TiRuO4 [P-421m], (100)-plane biaxial strain: -1%
functional: LDA
cell volume per atom: 10.1 A^3/atom

Re3Ga [Cmcm], external pressure of 6 GPa
functional: PBE
cell volume per atom: 14.8 A^3/atom

MnNbPSb [P3m1], external pressure of 2 GPa
functional: PBEsol
cell volume per atom: 16.1 A^3/atom

LiInO2 [P4/mmm], external pressure of 20 GPa
functional: vdW-DF2
cell volume per atom: 10.0 A^3/atom

ordered Ge0.25Si0.75 [P2/m]
functional: PBEsol
cell volume per atom: 20.6 A^3/atom

RbLi4La [P6/mmm], [0001] axis strained uniaxially by -2%
functional: PBEsol
cell volume per atom: 34.4 A^3/atom

NiAl2O4 [Fd-3m]
functional: PET-OMat-S (machine-learned potential)
cell volume per atom: 9.7 A^3/atom

C15 MgZn2 [Fd-3m]
functional: PW91
cell volume per atom: 16.1 A^3/atom
lab value: MgZn2 (P63/mmc): volume = 16.23 Å³/atom (diffraction)

rutile TaO2
functional: PBEsol
cell volume per atom: 11.7 A^3/atom
lab value: TaO2 (I41/a): volume = 11.31 Å³/atom (diffraction)

SnSi7C4Ge4 [P3m1], +1.6% biaxial strain in the (0001) plane
functional: GFN1-xTB (tight binding)
cell volume per atom: 17.3 A^3/atom

Al7P6As [Cm]
functional: GFN1-xTB (tight binding)
cell volume per atom: 21.5 A^3/atom

In6GaTe6Se [R3m]
functional: PET-MAD-S 1.6 (machine-learned potential)
cell volume per atom: 29.0 A^3/atom

NaGaSTe [R3m]
functional: PBEsol
cell volume per atom: 29.5 A^3/atom

SnO2 [P6422]
functional: PET-OMAD-S (machine-learned potential)
cell volume per atom: 22.5 A^3/atom
lab value: SnO2 (P42/mnm): volume = 11.91 Å³/atom (diffraction)

Ti2CdN2 [P4mm], external pressure of 10 GPa
functional: PBE
cell volume per atom: 15.1 A^3/atom

V6CN5 [P2/m], (001)-plane biaxial strain: +1%
functional: r²SCAN
cell volume per atom: 8.8 A^3/atom

VPtSSe3 [P3m1]
functional: PBE+D3(BJ)
cell volume per atom: 19.4 A^3/atom

ordered Ba0.5Sr0.5ZrS3 [P-6m2]
functional: PET-OMat-S (machine-learned potential)
cell volume per atom: 25.3 A^3/atom

HfZr2Nb2N5 [R3m]
functional: r²SCAN
cell volume per atom: 11.4 A^3/atom

C15b ZrNi5
functional: PBE
cell volume per atom: 12.6 A^3/atom

GeS [R3m]
functional: LDA
cell volume per atom: 18.9 A^3/atom
lab value: GeS (Pnma): volume = 20.54 Å³/atom (diffraction)

PdPbBi [I4mm], (001)-plane biaxial strain: +0.5%
functional: PBE+D3(BJ)
cell volume per atom: 24.1 A^3/atom

Hf2TiN3 [I4/mmm]
functional: PBEsol
cell volume per atom: 10.8 A^3/atom

ordered Zr0.25Ti0.75O2 [C222], (100)-plane biaxial strain: +2.4%
functional: PBEsol
cell volume per atom: 12.3 A^3/atom

NbWSe3Te [P3m1], (0001)-plane biaxial strain: -3%
functional: r2SCAN+rVV10
cell volume per atom: 21.6 A^3/atom

Pu2C3-type Y2C3, [111] axis strained uniaxially by -1.5%
functional: PET-OMat-S (machine-learned potential)
cell volume per atom: 14.0 A^3/atom

wurtzite LiBr
functional: MACE-MPA-0 (machine-learned potential)
cell volume per atom: 26.2 A^3/atom
lab value: LiBr (Fm-3m): volume = 20.81 Å³/atom (diffraction)

La2Ag4PbGa [R-3m]
functional: PBE
cell volume per atom: 23.9 A^3/atom

CsCl-type LaHg [Pm-3m]
functional: PBE+D3
cell volume per atom: 28.7 A^3/atom
lab value: volume = 28.85 Å³/atom (diffraction)

Y2HfTiO7 [Cm], at 10 GPa
functional: PBE
cell volume per atom: 12.0 A^3/atom

omega-phase Ti, external pressure of 12 GPa
functional: GFN1-xTB (tight binding)
cell volume per atom: 17.0 A^3/atom
lab value: Ti (P63/mmc) at ambient pressure: volume = 17.66 Å³/atom (diffraction)

ZrGe2SiO8 [P3m1]
functional: rigid-ion Morse (force field)
cell volume per atom: 22.5 A^3/atom